Cs2BiReO6 (No. 15) was studied in r2SCAN meta-GGA, where its formation energy from the elements equals -1.8 eV/atom.

Within r2SCAN meta-GGA, MgCdSn2P4 (No. 82) is found to have a polar optical phonon (POP) emission time τem for hot electrons of 58.7 fs, a rate of energy dissipation of a hot electron by POP scattering of 0.577 eV/ps, an eff. mass of a hot conduction-band electron of 0.154 m_e, a hot-hole mean free time for polar phonon emission of 28.4 fs, a hot-hole cooling rate due to polar phonons of 1.191 eV/ps and a hot-hole effective mass mh* of 0.740 m_e.

LuScRuPt (F-43m) was studied in r2SCAN meta-GGA, where its crystallographic density Dx equals 12.02 g/cm3, its energy of cohesion equals 6.05 eV/atom and its DOS(EF) equals 0.284 per eV per atom.

Within r2SCAN meta-GGA, Re3Ni (No. 194) is found to have a crystallographic density Dx of 18.89 g/cm3, an energy relative to the most stable decomposition products of -102 meV/atom, an energy of cohesion of 6.94 eV/atom and a DOS(EF) of 0.34 per eV per atom.

Cs2SnBiAs (No. 46) was studied in r2SCAN meta-GGA, where its average volume per atom equals 46 A^3/atom.

LiBa2CuAs2 (No. 187) was studied in r2SCAN+rVV10, where its highest hole effective mass in any crystal direction equals 13.86 m_e, its valence-band DOS effective mass equals 0.85 m_e, its vertical energy spacing from the valence band edge to the next band below equals 0.00 eV, its minimum splitting between the top two valence bands near the VBM equals 0.00 eV, its contrast between the preferred directions of electrons and holes equals 1.6 and its max(⟨me*⟩, ⟨mh*⟩) equals 1.51 m_e.

Within r2SCAN meta-GGA, Pb5Hg2Pd4Se5 (No. 123) is found to have a crystallographic density Dx of 9.55 g/cm3, an energy relative to the most stable decomposition products of 108 meV/atom, an energy of cohesion of 3.15 eV/atom and a DOS(EF) of 0.25 per eV per atom.

KNaTeO4 (Pmc21) was studied in r2SCAN meta-GGA, where its average volume per atom equals 15 A^3/atom.

Within r2SCAN meta-GGA, La3PdPt2Sn3 (No. 189) is found to have a crystallographic density Dx of 9.77 g/cm3, an energy of cohesion of 5.22 eV/atom and a DOS(EF) of 0.337 per eV per atom.

GaSe (P3m1) was studied in r2SCAN+D4, where its crystallographic density Dx equals 5.00 g/cm3 and its energy relative to the most stable decomposition products equals -90 meV/atom. In experiments on GaSe (hexagonal, layered), the density is 5.03 g/cm³.

Within r2SCAN meta-GGA, Rb2Na2Au2Te5 (No. 44) is found to have an average volume per atom of 33 A^3/atom.

LaMn2B6 (No. 71) was studied in DFT (PBE), where its largest atomic magnetic moment equals 1.27 Bohr magnetons, its saturation magnetization equals 0.00 T, its magnitude of the spin polarisation of the Fermi-level density of states equals 0.0 % and its E(lowest non-FM order) − E(FM) equals -30 meV per magnetic atom.

Pb4SeBr6 (No. 8) was studied in r2SCAN+rVV10, where its energy relative to the most stable decomposition products equals 23 meV/atom.

TaSbO4 (No. 9) was studied in r2SCAN meta-GGA, where its average volume per atom equals 14 A^3/atom. Measurements on TaSbO4 (Pnna) find a volume of 13.37 Å³/atom (diffraction).

NaAsTe2 (No. 5) was studied in G0W0 from r2SCAN, where its smallest direct quasiparticle gap from G0W0 on top of r2SCAN equals 1.44 eV and its G₀W₀/r²SCAN gap difference Eg(direct) − Eg(fundamental) equals 0.29 eV.

Within r2SCAN meta-GGA, K2ZrAs2O6 (No. 166) (remark: without LO-TO splitting) is found to have a highest phonon wavenumber at q = 0 (without LO–TO splitting) of 767 cm^-1.